We ran r²SCAN on TiGeO₄ [I4₁md, No. 109] and found that its net magnetic moment μ is 0.0 μB per atom.

When SbSI [Pnma] is calculated with HSE06+D3, the net magnetic moment μ is 0.0 μB per atom.

We ran r2SCAN+rVV10 on K₂SnBi₂ [Ibam, No. 72] and found that its net magnetic moment μ is 0.0 μB per atom.

When Li₄SrGe₂O₇ [Cc, No. 9] is calculated with r²SCAN, the net magnetic moment μ is 0.0 μB per atom.

We ran r²SCAN on Rb₃Sn₂F₇ [Fmm2, No. 42] and found that its net magnetic moment μ is 0.0 μB per atom.

When ordered Na₀.₅Li₀.₅F [R3m, No. 160] is calculated with r2SCAN+rVV10, the net magnetic moment μ is 0.0 μB per atom.

We ran HSE on Hf₂O₂(CO₃)F₂ [Amm2, No. 38] and found that its net magnetic moment μ is 0.0 μB per atom.

When L10 TiHg [P4/mmm, No. 123] is calculated with GGA-PBEsol (remark: the magnetic order is undecided), the net magnetic moment μ is 0.3 μB per atom.

In the lab, TbPd2P2 (I4/mmm) shows a saturation moment per atom of 1.8 μB (single crystal, in a saturating field, 2 K, extraction magnetometry). We ran r²SCAN on TbPd2P2 [P-3m1] (remark: 4f moments left out) and found that its net magnetic moment μ is 0.0 μB per atom.

When NaBa4B3N6 [Im-3m] is calculated with r²SCAN, the net magnetic moment μ is 0.0 μB per atom.

When La₃RuIr₂Sn₃ [P6̄2m, No. 189] is calculated with r²SCAN, the net magnetic moment μ is 0.0 μB per atom.

We ran r²SCAN on Na₃Be₂(N₃)N₂ [Aea2, No. 41] and found that its net magnetic moment μ is 0.0 μB per atom.

When Rb₂Pt₃S₄ [Fmmm, No. 69] is calculated with r²SCAN, the net magnetic moment μ is 0.0 μB per atom.

We ran r²SCAN on PbB₂O₄ [R3̄, No. 148] and found that its net magnetic moment μ is 0.0 μB per atom.

We ran BEEF-vdW on YbBeSi [P4/nmm, No. 129] and found that its net magnetic moment μ is 0.0 μB per atom.

We ran r²SCAN on matlockite-type BaIF [P4/nmm, No. 129] and found that its net magnetic moment μ is 0.0 μB per atom.

When CuVO₃ [Fmmm, No. 69] is calculated with r2SCAN+rVV10, the net magnetic moment μ is 0.0 μB per atom.

We ran r2SCAN+rVV10 on Sn₃Se₂S₄ [C2/m, No. 12] and found that its net magnetic moment μ is 0.0 μB per atom.

We ran r²SCAN on Rb₂Ca₂W₃O₁₂ [P2₁3, No. 198] and found that its net magnetic moment μ is 0.0 μB per atom.

When ordered Ta₀.₅Nb₀.₅SeCl [Pmn2₁, No. 31] is calculated with optB86b-vdW, the net magnetic moment μ is 0.0 μB per atom.

When Ba₂TiPoO₆ [Fm3̄m, No. 225] is calculated with r2SCAN+rVV10, the net magnetic moment μ is 0.0 μB per atom.

When CaOs₂Al₂B [P4/mmm, No. 123] is calculated with r2SCAN+rVV10, the net magnetic moment μ is 0.0 μB per atom.

We ran r2SCAN+rVV10 on orthorhombic PdSe₂ and found that its net magnetic moment μ is 0.0 μB per atom.

When LaPb₂Sn₂ [C2/m, No. 12] is calculated with r2SCAN+rVV10, the net magnetic moment μ is 0.0 μB per atom.

When Sc(CN₂)F [P4/mbm, No. 127] is calculated with HSE, the net magnetic moment μ is 0.0 μB per atom.

We ran r2SCAN+rVV10 on KAs₄O₆Cl [P6/mmm, No. 191] and found that its net magnetic moment μ is 0.0 μB per atom.

We ran r²SCAN on LiCa₂Pt₂ [Immm, No. 71] and found that its net magnetic moment μ is 0.0 μB per atom.

When CaPt₃B₂ [P6/mmm, No. 191] is calculated with r²SCAN, the net magnetic moment μ is 0.0 μB per atom.

We ran r2SCAN+rVV10 on Tl2BrCl [Fm-3m] and found that its net magnetic moment μ is 0.0 μB per atom.

We ran r²SCAN on ordered NaBr₀.₄Cl₀.₆ [R3̄m, No. 166] and found that its net magnetic moment μ is 0.0 μB per atom.

We ran r²SCAN on RbOH [P4/nmm, No. 129] and found that its net magnetic moment μ is 0.0 μB per atom.

We ran r²SCAN on Li₂AgSi [F4̄3m, No. 216] and found that its net magnetic moment μ is 0.0 μB per atom.